## Ba$_{2}$FeTeO$_{6}$ (space group P4/mmm), ordered, space group P4/mmm, 33% unlike pairs
DFT-PBEsol results
magnetic moment per atom: 0.40 μB per atom

## WVS2Se2 (space group No. 156)
DFT (LDA) results
magnetic moment per atom: 0.04 μB per atom

## Hf3Cr2InGa5 (space group Pmmn)
DFT-PBE results
magnetic moment per atom: 0.04 μB per atom

## Hf$_{2}$WVO$_{8}$ (space group Cmmm), (100) in-plane biaxial strain of +2%, no out-of-plane cell relaxation
DFT-PBEsol results
magnetic moment per atom: 0.25 μB per atom

## Pb2HfRuO6 (space group P4/mmm), under an applied pressure of 9 GPa
DFT-r2SCAN results
magnetic moment per atom: 0.20 μB per atom

## Fe$_{5}$Ni$_{3}$ (space group Cmmm)
DFT-PBE results
magnetic moment per atom: 1.88 μB per atom
experiment: Fe0.625Ni0.375 (alloy): saturation moment per atom 1.914 μB (2 K, mean moment, mainly fcc)

## KNaNiF4 (space group I4mm), +2% uniaxial strain along [110]
rev-vdW-DF2+U results
magnetic moment per atom: 0.29 μB per atom

## manganese phosphorus trisulfide (space group C2/m), (001) in-plane biaxial strain of +2.4%
rev-vdW-DF2 results
magnetic moment per atom: 0.00 μB per atom

## Fe$_{4}$Co$_{3}$Ni (space group P4/mmm), under uniaxial strain of +0.5% in the [110] direction
WC results
magnetic moment per atom: 2.12 μB per atom

## Ni$_{3}$Fe (space group R$\bar{3}$m)
WC results
magnetic moment per atom: 1.10 μB per atom
experiment: Ni3Fe (Pm-3m): saturation moment per atom 1.183 μB (magnetic induction)

## Fe$_{5}$Pt (space group P$\bar{3}$m1)
DFT-PBEsol results
magnetic moment per atom: 2.29 μB per atom

## SmHfSi (space group I4/mmm), under 3 GPa
DFT-PBE results
magnetic moment per atom: 2.09 μB per atom

## MnVP$_{2}$ (space group P$\bar{3}$m1)
DFT (LDA) results
magnetic moment per atom: 0.33 μB per atom

## TiCrN2 (space group P3m1), -1.5% uniaxial strain along [0001]
vdW-DF-cx results
magnetic moment per atom: 0.54 μB per atom

## SrNiInF$_{7}$ (space group C2/c)
PBE+U results
magnetic moment per atom: 0.20 μB per atom

## Fe$_{3}$Pt$_{2}$ (space group P4/mmm)
DFT (LDA) results
magnetic moment per atom: 1.52 μB per atom

## Fe$_{9}$PtNi$_{2}$ (space group P4/mmm), under 5 GPa
WC results
magnetic moment per atom: 1.92 μB per atom

## manganese diiodide (space group C2/m), under uniaxial strain of -1.6% in the [010] direction
SCAN results
magnetic moment per atom: 0.00 μB per atom

## CaVS3 (space group P4mm), spins alternating (100) planes
DFT (LDA) results
magnetic moment per atom: 0.00 μB per atom

## CuMnAs (space group Pmm2)
DFT-PBEsol results
magnetic moment per atom: 0.95 μB per atom

## RuCoPtAl$_{3}$ (space group P4mm)
DFT-PBE results
magnetic moment per atom: 0.05 μB per atom

## VSn2S3Se3 (space group P3m1), -1% biaxial strain in the (0001) plane
DFT (LDA) results
magnetic moment per atom: 0.11 μB per atom

## Cr$_{4}$OS$_{3}$Cl$_{4}$ (space group Pmm2)
DFT-PBE results
magnetic moment per atom: 1.00 μB per atom

## Mg3MnO4 (space group C2/m), +1.5% uniaxial strain along [001]
DFT-PBEsol results
magnetic moment per atom: 0.00 μB per atom